Calculated properties

CuO (P4₂/mmc) by PET-OMAD-S (machine-learned potential) (remark: without LO-TO splitting) → top zone-centre optical mode 529 cm^-1; vs measured: CuO (monoclinic tenorite, C2/c): highest zone-centre phonon = 633.5 cm⁻¹ (powder, in situ Raman)
InAlPSb (Pmm2), uniaxial strain ε = -1% along [001] by PET-OMAD-S+D3(BJ) (machine-learned potential) (remark: without LO-TO splitting) → top zone-centre optical mode 396 cm^-1
NiZn₂Te₃ (Imm2) by MACE-MPA-0 (machine-learned potential) (remark: without LO-TO splitting) → top zone-centre optical mode 207 cm^-1
Sr2ZnH6 (I4/mmm) by PBEsol (remark: without LO-TO splitting) → top zone-centre optical mode 1405 cm^-1
RbMg₂AsSe (I4̄m2) by PBEsol (remark: without LO-TO splitting) → top zone-centre optical mode 318 cm^-1
ordered Hf₀.₅Ti₀.₅S₂ (P3̄m1), uniaxial strain ε = -1.2% along [0001] by PET-MAD-S 1.6+D3(BJ) (machine-learned potential) (remark: without LO-TO splitting) → top zone-centre optical mode 375 cm^-1
ordered Ga₀.₇₅Al₀.₂₅P (Amm2), +1.5% (001) biaxial strain, out-of-plane dimension fixed by PBEsol (remark: without LO-TO splitting) → top zone-centre optical mode 422 cm^-1
CSiO₄ (Cmmm) by PBE (remark: without LO-TO splitting) → top zone-centre optical mode 991 cm^-1
Co₅Cu (P3̄m1) by MACE-MPA-0 (machine-learned potential) (remark: without LO-TO splitting) → top zone-centre optical mode 242 cm^-1
AgNO2 (Imm2) by r2SCAN+D3(BJ) (remark: without LO-TO splitting) → top zone-centre optical mode 1322 cm^-1
GeSi₂C₃ (I4̄m2), cell parameters taken from PbSi₂C₃ by PET-OMat-S (machine-learned potential) (remark: without LO-TO splitting) → top zone-centre optical mode 688 cm^-1
IrCo₂Si₆ (P3̄m1) by MACE-MPA-0 (machine-learned potential) (remark: without LO-TO splitting) → top zone-centre optical mode 377 cm^-1
γ-Si₃N₄ by PBEsol (remark: without LO-TO splitting) → top zone-centre optical mode 955 cm^-1; vs measured: Si3N4 (beta, P63/m): highest zone-centre phonon = 1045 cm⁻¹ (ceramic, 300 K, micro-Raman)
RhNi₂Fe₃ (P3m1) by PET-OMat-S (machine-learned potential) (remark: without LO-TO splitting) → top zone-centre optical mode 266 cm^-1
ScAlN2 (R-3m), +2% biaxial strain in the (11-20) plane, other dimensions held by vdW-DF-cx (remark: without LO-TO splitting) → top zone-centre optical mode 648 cm^-1
BaFe₂HfO₆ (P4/mmm) by PET-OMat-S (machine-learned potential) (remark: without LO-TO splitting) → top zone-centre optical mode 796 cm^-1